Computed values

With HSEsol, we obtain for tetragonal Au2YMg in P4/mmm a volume of 20.0 Å³/atom.

With PBEsol, we obtain for orthorhombic ZnBaOSe in Cmcm a volume of 20.2 Å³/atom.

Calculations on hexagonal Au5Mg in P-62m with vdW-DF3-opt1 yield a volume of 17.2 Å³/atom.

Calculations on L11 NiCu with HISS (remark: doubtful) yield a volume of 11.7 Å³/atom.

With r2SCAN, we obtain for TiP-type ZrAs in P63/mmc (at 10 GPa) a volume of 19.1 Å³/atom. Experiment gives ZrAs (P63/mmc) at ambient pressure a volume of 20.16 Å³/atom (diffraction).

With PBEsol+D3, we obtain for fluorite-type In2Au a volume of 22.5 Å³/atom. In the lab, it shows a volume of 22.91 Å³/atom (diffraction).

Calculations on rhombohedral TaBiBa2O6 in R-3 (-1% biaxial strain in the (10-10) plane) with r2SCAN yield a volume of 15.6 Å³/atom.

With rVV10+SOC, we obtain for fluorite-type PtAl2 in Fm-3m (+1.2% uniaxial strain along [111]) a volume of 17.8 Å³/atom. Experimentally, unstrained PtAl2 (Fm-3m) has a volume of 17.20 Å³/atom (diffraction).

Calculations on tetragonal barium oxide (BaO) in P42/mnm with SevenNet-0 (machine-learned potential) yield a volume of 28.2 Å³/atom.

With PBEsol, we obtain for rhombohedral Zn3Ni3Si in R-3m a volume of 12.5 Å³/atom.

With MACE-MPA-0 (machine-learned potential), we obtain for tetragonal LiSbAs2 in I-42d a volume of 26.7 Å³/atom.

Calculations on orthorhombic RhVNb2 in Ama2 with r2SCAN yield a volume of 15.9 Å³/atom.

With PBEsol, we obtain for orthorhombic AlNa2I3 in Immm a volume of 33.5 Å³/atom.

With PBEsol, we obtain for orthorhombic GeSi5C2 in Pmm2 a volume of 14.7 Å³/atom.

Calculations on LaPt3Al2 in P6/mmm with OFR2 yield a volume of 17.9 Å³/atom.

With r2SCAN+D3(BJ), we obtain for t-selenium (+3% biaxial strain in the (0001) plane) a volume of 28.3 Å³/atom. In the lab, unstrained Se (P3121) shows a volume of 27.26 Å³/atom (diffraction).